formula  symmetry  case  functional  remark  result  experimental value
trigonal Li2SrSiO4  P3_121, trigonal  at 5 gigapascals  PET-OMat-S (machine-learned potential)  -  average volume per atom 11.1 A^3/atom  -
tetragonal GeSc2Se2Te2  I-4m2, tetragonal  -  PBEsol  doubtful: the gap is so narrow that the bands may be inverted  hole effective mass (harmonic mean over directions) 0.243 mₑ  -
Sc2La  Fd-3m  -  AM05  -  average volume per atom 29.3 A^3/atom  -
trigonal Cd3Zn3S4Se2  P3m1, trigonal  -3% (0001) biaxial strain  PET-MAD-S 1.6 (machine-learned potential)  -  strain energy 14.23 meV atom⁻¹; average in-plane stress (tensile positive) -3.350 GPa  -
orthorhombic MnNiZn2Te4  Pmm2, orthorhombic  -2% (001) biaxial strain  PBEsol  doubtful  largest single-site spin moment (m_max) 3.884 μ_B  -
rhombohedral GaAl6N7  R3m, rhombohedral  -3% (0001) biaxial strain  PBEsol  -  strain component in the direction normal to (0001) 1.176 %  -
NiFeSb  F-43m  -  PBEsol  not the ground state  formation energy from the elements 0.05 eV/atom  -
trigonal BaSi2  -  -  r2SCAN  -  density of electronic states g(E) within roughly 0.2 eV on either side of the Fermi level 0.276 states/eV per atom; Fermi-surface average of vF 5.710 10⁵ m/s  -
orthorhombic LiFePO4  Fdd2, orthorhombic  -  PBEsol  -  largest single-site spin moment (m_max) 3.566 μ_B; energy difference ΔE with respect to the Pnma phase 48.93 meV atom⁻¹  LiFePO4 (olivine, orthorhombic, Pnma): ordered moment 4.09 μB (for Fe, quoted from earlier work)
cubic perovskite PbTiO3  -  -  r2SCAN  -  calculated density 8.259 g/cm3; average distance from each atom to its closest neighbor 2.131 Å; cell length a 3.935 Å; average Ti-site bond length (6 nearest neighbors) 1.968 Å  a = 3.96 Å (cubic perovskite); PbTiO3 (P4mm): density 7.9 g/cm³ (single crystal)
monoclinic Sr4CaMn5O15  P2/m, monoclinic  -  PBE+U  -  average volume per atom 11.5 A^3/atom  -
TiV2NbO8  Cmmm  -  RPBE  -  net spin moment 0.25 Bohr magnetons per atom  -
tetragonal La2MnCoSi2  P-4m2, tetragonal  +2% (001) biaxial strain, out-of-plane dimension fixed  PBE  -  net spin moment 0.12 Bohr magnetons per atom  -
tetragonal Pb3HgSnS5  I4mm, tetragonal  at 1 gigapascals  vdW-DF-cx  -  calculated E_gap 0.00 eV  -
fluorite-type PtSn2  Fm-3m, cubic  -  PBEsol  -  bulk elastic modulus 97 GPa  -
orthorhombic ordered W0.25Mo0.75O2  Cmmm, orthorhombic  -  r2SCAN  -  density of electronic states g(E) within roughly 0.4 eV on either side of the Fermi level 0.297 states/eV per atom  -
rhombohedral CaTi4S8  R-3m, rhombohedral  +1% uniaxial strain parallel to [11-20]  PBE  -  avg. transverse strain εT -0.239 %  -
rhombohedral GaAl6P7  R3m, rhombohedral  +2% uniaxial strain parallel to [1-100]  PBEsol  -  calculated E_gap 1.29 eV  -
tetragonal Sc2Ru3Ni3C2  P-4m2, tetragonal  -  r2SCAN  -  average volume per atom 12.4 A^3/atom  -
TaReS4  -  ultrathin sheet  PBE  -  E_vac − E_CBM 4.45 eV  -
rhombohedral RuPdSi4  R-3m, rhombohedral  -  PBE  -  average volume per atom 15.7 A^3/atom  -
Al2NP  R3m  -0.75% biaxial strain in the (0001) plane  CHGNet 0.3.0 (machine-learned potential)  doubtful: it relaxed to a cell whose proportions differ from the given one's by over 8%  lowest zone-centre optic mode frequency (negative when imaginary) 121.5 cm^-1  -
tetragonal HfSiO4  P-4m2, tetragonal  at 20 gigapascals  PW91  -  calculated minimum direct band gap 2.599 eV  -
tetragonal RuNiAl2  P4/mmm, tetragonal  -1% uniaxial strain parallel to [100]  PBE  -  density of electronic states g(E) within roughly 0.2 eV on either side of the Fermi level 0.346 states/eV per atom; Fermi-surface average of vF 5.334 10⁵ m/s  -